W2Al2BC (space group Amm2) / PET-MAD-S 1.6 (machine-learned potential) / average volume per atom: 11.3 Å^3/atom
ordered In₀.₇₅Ga₀.₂₅Se, isolated sheet / revPBE+D3 (remark: doubtful) / E_vac − E_CBM: 3.78 eV
hexagonal Au1 Pt1 (space group P6̄m2, hexagonal) / RPBE / E_f: 0.05 eV/atom
cubic O6 Sn1 Sr2 Zr1 (space group Fm3̄m, cubic) / PBE (remark: doubtful: it includes the strain energy of another functional's geometry) / E_f: -2.74 eV/atom
TaNbV2O10 (space group Pm), -2.4% biaxial strain in the (100) plane / r2SCAN+D3(BJ)-ATM / calculated VBM–CBM gap: 2.22 eV
PbGe2C (space group P3m1), -1% biaxial strain in the (0001) plane / rev-vdW-DF2 / average volume per atom: 19.9 Å^3/atom
W2Mo2S7Se (space group Pm), -3% uniaxial strain along [010] / LDA / calculated minimum vertical band gap: 1.211 eV
MgTe (space group P63/mmc), at 6 GPa / HSE06@PBE / calculated VBM–CBM gap: 1.36 eV [observed: MgTe (F-43m) at ambient pressure: band gap = 3.5 eV (quoted in the Experimental column of Table 1)]